r2SCAN+D3(BJ)+SOC gives a substitutional Mg impurity at the Na site (MgNa) in sodium thallium oxide NaTlO₂ (I4₁/amd, #141) (sublattice concentration 1/8) a calculated widest gap near the Fermi level of 0.542 eV and a calculated gap between filled and empty levels of 0.000 eV.
HSE06 predicts that a substitutional Sn impurity at the Al site (SnAl) in Ga₂AlAsSe₃ (Cm, #8) (sublattice concentration 1/6) has a calculated widest gap near the Fermi level of 0.914 eV and a calculated gap between filled and empty levels of 0.000 eV.
HSE06 gives Bi substituting for S (site 2 of 6) in Mg3Cd4S6Se (Cm) (1 in 12) a calculated widest gap near the Fermi level of 0.996 eV, a calculated gap between filled and empty levels of 0.996 eV, a net spin moment of the cell of 1 μB and a largest spin moment on one atom of 0.364 μB.
r2SCAN gives the lithium silver aluminum sulfide LiAgAl₂S₄ (I4̄, #82) a calculated widest gap near the Fermi level of 3.282 eV and a calculated gap between filled and empty levels of 3.282 eV.
HSE06 predicts that Pb substituting for Al in Sr3Al2As4 (C2/c) (1 in 8) has a calculated widest gap near the Fermi level of 0.485 eV, a calculated gap between filled and empty levels of 0.343 eV, a net spin moment of the cell of 1 μB and a largest spin moment on one atom of 0.104 μB.
r2SCAN predicts that Sb substituting for Zn in Zn2Ti3O8 (C2/m) (1 in 4) (remark: doubtful: two programs disagree under PBEsol) has a calculated widest gap near the Fermi level of 1.394 eV.
evGW0@r2SCAN gives normal spinel magnesium aluminate a calculated widest gap near the Fermi level of 8.482 eV and a calculated gap between filled and empty levels of 8.482 eV.
Experimentally, ZrSSe (alloy, P-3m1) has a band gap of 1.32 eV (optical absorption). HSE12s gives ZrSSe (P3m1) a calculated widest gap near the Fermi level of 0.925 eV and a calculated gap between filled and empty levels of 0.925 eV.
r2SCAN predicts that Br substituting for Se (site 2 of 2) in Pb3SSeTe (P3m1) (1 in 6) has a calculated widest gap near the Fermi level of 0.831 eV and a calculated gap between filled and empty levels of 0.000 eV.
r2SCANh predicts that a neutral Te-on-Se antisite (TeSe) (site 3 of 3) in Hf₅S₅Se₃Te₂ (Cm, #8) (calculated in a cell of 30 atoms) has a calculated widest gap near the Fermi level of 0.671 eV and a calculated gap between filled and empty levels of 0.671 eV.
LDA gives I substituting for S (site 2 of 2) in YAgS2 (P212121) (1 in 16) a calculated widest gap near the Fermi level of 1.099 eV and a calculated gap between filled and empty levels of 0.000 eV.
HSE06 gives the yttrium scandium nitride YScN₂ (C2, #5) a calculated widest gap near the Fermi level of 1.011 eV and a calculated gap between filled and empty levels of 1.011 eV.
HSE06 predicts that Sb substituting for Lu in monoclinic fergusonite LuNbO4 (12.5% Sb) has a calculated widest gap near the Fermi level of 3.750 eV and a calculated gap between filled and empty levels of 3.750 eV.
evGW@r2SCAN gives a substitutional Se impurity at the S site (SeS) (site 3 of 4) in Ca₂GeS₄ (P2₁, #4) (sublattice concentration 1/16) a calculated widest gap near the Fermi level of 4.473 eV and a calculated gap between filled and empty levels of 4.473 eV.
B3PW91 gives Se substituting for Te (site 2 of 3) in BaLaCuTe3 (Pnma) (4.17% Se) (remark: doubtful: differences from other cells or methods may come from unequal k-meshes, smearings or other settings) a calculated widest gap near the Fermi level of 1.851 eV and a calculated gap between filled and empty levels of 1.851 eV.
r2SCAN predicts that a substitutional Zn impurity at the Al site (ZnAl) (next to 2 As and 2 P) in Ga₃Al₄P₂As₅ (I4̄m2, #119) (sublattice concentration 1/8) has a calculated widest gap near the Fermi level of 1.395 eV and a calculated gap between filled and empty levels of 0.000 eV.
HSE06 gives a substitutional Pd impurity at the Ta site (PdTa) (site 1 of 2) in strontium tantalum oxide SrTa₄O₁₁ (P6₃22, #182) (sublattice concentration 1/8) a calculated widest gap near the Fermi level of 2.139 eV, a calculated gap between filled and empty levels of 0.666 eV, a net spin moment of the cell of 1 μB and a largest spin moment on one atom of 0.302 μB.
PBEsol+D3(BJ) predicts that a neutral native N interstitial (Nᵢ) in BaLaNO (Pca2₁, #29) (calculated in a cell of 32 atoms) (remark: doubtful) has a calculated widest gap near the Fermi level of 0.582 eV.
r2SCAN gives a neutral Sb-on-Bi antisite (SbBi) in Li₂BiSbTe₄ (P2/m, #10) (calculated in a cell of 32 atoms) a calculated widest gap near the Fermi level of 1.088 eV and a calculated gap between filled and empty levels of 1.088 eV.
HSE06 predicts that a substitutional Cr impurity at the vanadium site (Cr_V) (site 3 of 3) in barium vanadium oxide Ba₂V₃O₉ (P2₁, #4) (sublattice concentration 1/6) has a calculated widest gap near the Fermi level of 2.621 eV, a calculated gap between filled and empty levels of 2.621 eV and a net spin moment of the cell of 3 μB.
SOGGA11 gives half-Heusler TiPtGe (F-43m) a calculated widest gap near the Fermi level of 0.955 eV and a calculated gap between filled and empty levels of 0.955 eV.
HSE06 predicts that rhombohedral BiAlO₃ has a calculated widest gap near the Fermi level of 4.151 eV and a calculated gap between filled and empty levels of 4.151 eV.
PBE0-1/3 gives a substitutional Ge impurity at the N site (GeN) in Hf₂N₂Se (P6₃/mmc, #194) (sublattice concentration 1/16) (remark: doubtful) a calculated widest gap near the Fermi level of 1.580 eV and a calculated gap between filled and empty levels of 1.580 eV.
PBEsol gives a substitutional F impurity at the Cl site (FCl) in rubidium magnesium rhodium chloride RbMgRhCl₆ (P312, #149) (sublattice concentration 1/18) a calculated widest gap near the Fermi level of 1.869 eV and a calculated gap between filled and empty levels of 1.869 eV.